Calculated properties

In experiments on CaSO4 (Cmcm), the density is 3 g/cm³ (298 K) and the cohesive energy is 2887.8 kJ/mol (298.15 K, enthalpy of atomisation at 298 K). We ran r²SCAN on anhydrous calcium sulfate (CaSO4) (No. 102) and found that its density ρ is 2.35 g/cm^3, its decomposition energy (negative if stable) is 218 meV/atom and its cohesive energy (E_coh) is 4.91 eV/atom.
We ran r²SCAN on Cs2KOF (No. 2) and found that its computed band gap E_g is 1.79 eV.
We ran HSE06 on PbLu2TiO6 (No. 11) and found that its computed smallest direct band-gap energy E_g,dir is 2.82 eV.
When RbMgAu4 (No. 65) is calculated with r²SCAN, the magnetic moment per atom is 0.00 μB per atom.
We ran PBEsol on LaAcF6 (No. 11) and found that its magnetic moment per atom is 0.00 μB per atom.
We ran r2SCAN0 on Y5O4F7 (No. 39) and found that its computed smallest direct band-gap energy E_g,dir is 7.65 eV, its density ρ is 5.15 g/cm^3 and its decomposition energy (negative if stable) is 25 meV/atom.
We ran r2SCAN+U on WMoI2Br4 (C2) and found that its density ρ is 4.96 g/cm^3.
As measured, BaSiN2 (Cmce) has a volume of 15.09 Å³/atom (150 K, diffraction). We ran HSE06 on BaSiN2 (No. 15) and found that its V/N is 16.2 Å3/atom.
When NaCaBN2 (No. 63) is calculated with HSE06, the V/N is 13.5 Å3/atom.
When LiNbO3-type PbZnO3 (R3c) is calculated with HSE06, the computed band gap E_g is 1.18 eV.
When Rb3Sb3As4 (No. 146) is calculated with r²SCAN, the magnetic moment per atom is 0.00 μB per atom.
In the lab, Ti2FeRh5B2 (P4/mbm) shows a saturation moment per atom of 0.23 μB (5 K, at 7 T). We ran r²SCAN on Ti2FeRh5B2 (No. 127) and found that its magnetic moment per atom is 0.37 μB per atom.
In the lab, YF3 (Pnma) shows a density of 5.069 g/cm³ and a cohesive energy of 6.14 eV per atom (heats of formation). When yttrium(III) fluoride (YF3) (No. 62) is calculated with PBE, the density ρ is 4.68 g/cm^3, the decomposition energy (negative if stable) is -913 meV/atom and the cohesive energy (E_coh) is 6.03 eV/atom.
When GdZr4C4N (No. 129) is calculated with r²SCAN (remark: the magnetic order is undecided), the maximum magnetic moment on an individual atom is 6.88 μ_B, the magnetization is 0.60 T, the absolute spin polarisation at the Fermi level is 4 % and the energy gain of the FM state over the most stable alternative spin configuration is 0.0 meV per magnetic atom.
When ZnNi2O3 (No. 164) (start: HSE06) is calculated with spin-polarised G0W0 from HSE06, the height of the lowest empty d state above the conduction band bottom from one-shot GW on top of HSE06 is 1.26 eV.
We ran HSE06 on SiB2O5 (P-6) and found that its computed band gap E_g is 7.57 eV.
When Na3Fe2O3N (No. 4) is calculated with r²SCAN, the ΔE_f is -1.24 eV/atom.
When MnNi2Pt (No. 123) is calculated with r²SCAN, the decomposition energy (negative if stable) is 22 meV/atom.
We ran PBE on orthorhombic Cu3SnS4 and found that its V/N is 19.8 Å3/atom.
We ran HSE06 on Cu2ZnB2S5 (No. 1) and found that its computed band gap E_g is 2.81 eV.
We ran r²SCAN on Rh8Pd4Te5 (No. 87) and found that its G is 34 GPa and its modulus of elasticity in tension is 96 GPa.
We ran r²SCAN on Ba2NiGe3 (No. 191) and found that its compression modulus is 54 GPa.
When Hg2PtF6 (No. 148) is calculated with r2SCAN+rVV10, the ΔE_f is -1.48 eV/atom.
When full-Heusler Ru2VGe is calculated with PBE, the computed band gap E_g is 0.00 eV.
In experiments on MnO (Fm-3m), the formation enthalpy is -384.9 kJ/mol (298 K). We ran r2SCAN+U on NiAs-type MnO (P63/mmc) and found that its ΔE_f is -1.86 eV/atom.
In the lab, CsTlF4 (Pca21) shows a density of 5.86 g/cm³ (X-ray). We ran r²SCAN on CsTlF4 (No. 140) and found that its density ρ is 5.73 g/cm^3, its decomposition energy (negative if stable) is 23 meV/atom and its cohesive energy (E_coh) is 3.43 eV/atom.
We ran r2SCAN+D4 on IrSe2Br (No. 14) and found that its V/N is 22.5 Å3/atom.
We ran r²SCAN on KNaFeO(PO4) (No. 40) and found that its maximum magnetic moment on an individual atom is 3.53 μ_B, its magnetization is 0.00 T and its energy gain of the FM state over the most stable alternative spin configuration is -328 meV per magnetic atom.
We ran r2SCAN+rVV10 on Cs5Lu3Cr2S10 (No. 166) (remark: the magnetic order is undecided) and found that its magnetization is 0.14 T.
When Sm2MnVO6 (No. 14) (double counting: following, kelvin: 1200) is calculated with PBEsol+DMFT at 1200 K, paramagnetic (remark: 4f levels left out; 4f moments left out), the DMFT gap in the paramagnetic phase is 0.7 eV, the maximum persistent local moment μ_loc (one Cartesian component, paramagnetic DMFT) is 4.8 μ_B and the maximum root-mean-square z component of the instantaneous local moment in DMFT is 4.78 μ_B.
When pyrite-type magnesium ditelluride (No. 205) (start: r²SCAN) is calculated with GW (G0W0 from r2SCAN), the computed band gap E_g is 2.21 eV.
We ran r²SCAN on LuPt2Si2 (No. 129) and found that its magnetic moment per atom is 0.00 μB per atom.